First-principles data

* La2CuSe4O12 (space group P21/c): r2SCAN+U+rVV10 volume per atom 15 Å^3/atom
* cesium magnesium zinc telluride Cs2MgZn2Te4 (space group Ibam): HSE theoretical bandgap energy 3.0 eV
* sodium aluminum selenide NaAlSe2 (space group I4/mcm): HSE theoretical bandgap energy 3.3 eV
* sodium cuprate(III) (space group Cmcm), (021) surface: r2SCAN+U specific surface energy 1.4 J m-2
* AlB3C3 (space group R-3c): r²SCAN G 123 GPa, Young's modulus E 303 GPa
* Al3BC (space group P3m1): r²SCAN G 41 GPa, Young's modulus E 108 GPa
* palladium platinum telluride PdPtTe3 (space group P21/m): r2SCAN+rVV10 magnetic moment 0.0 Bohr magnetons per atom
* MoO3 (space group R3c): G0W0 with spin-orbit coupling theoretical bandgap energy 3.9 eV; vs measured: MoO3 (orthorhombic alpha-MoO3, Pnma): band gap 3.2 eV
* CuAu-ordered GaAlAs2 (space group P-4m2), (112) surface: RPBE energy of nitrogen adsorption with the revised Perdew–Burke–Ernzerhof (RPBE) functional 0.90 eV
* zirconium tungsten oxide ZrW2O6 (space group P21/c), (11-1) surface: r²SCAN r2SCAN molecular adsorption energy of CH4 -0.55 eV
* KLuO2 (space group R-3m): G0W0@r2SCAN theoretical Eg^QP (G₀W₀) 6.25 eV
* In2CdGeN4 (space group I-42m): r²SCAN electronic contribution to the dielectric constant from r2SCAN 7.60
* GaInTeO6 (space group P321), (20-21) surface: r²SCAN (remark: may be polar) specific surface energy 1.5 J m-2
* Fe-Pd compound Fe5Pd (space group Cmmm): r²SCAN average energy of a set of vacancies 1.41 eV
* manganese scandium oxide Mn2Sc2O7 (space group Fd-3m): r²SCAN G 132 GPa, Young's modulus E 333 GPa
* indium(III) arsenate (space group P21/c): r2SCAN+rVV10 effective mass of electrons 0.30 m0
* barium hexafluorostannate (space group R-3): rev-vdW-DF2 E_form -3.2 eV atom⁻¹
* Sc6Hf2WC8 (space group P-31m): r²SCAN E_form -0.7 eV atom⁻¹
* HfAuGa (space group F-43m): PBE0 E_form -0.6 eV atom⁻¹
* W2La5SrO12Cl5 (space group P-1): r2SCAN+rVV10 bulk modulus B 92 GPa
* Sc2Cu4Dy2K2S9 (space group C2/m): r²SCAN volume per atom 20 Å^3/atom
* Ta3O2 (space group Aem2): r2SCAN+rVV10 E_form -1.7 eV atom⁻¹
* copper manganese nitride Cu2MnN2 (space group R-3m): r²SCAN maximum local magnetic moment 2.31 Bohr magnetons, spontaneous magnetization 0.40 T, Fermi-level spin polarization magnitude 64 %, energy of the lowest non-ferromagnetic order relative to the ferromagnetic state 16 meV per magnetic atom
* hafnium palladium germanide HfPdGe (space group F-43m), (331) surface: r²SCAN (remark: may be polar) specific surface energy 2.1 J m-2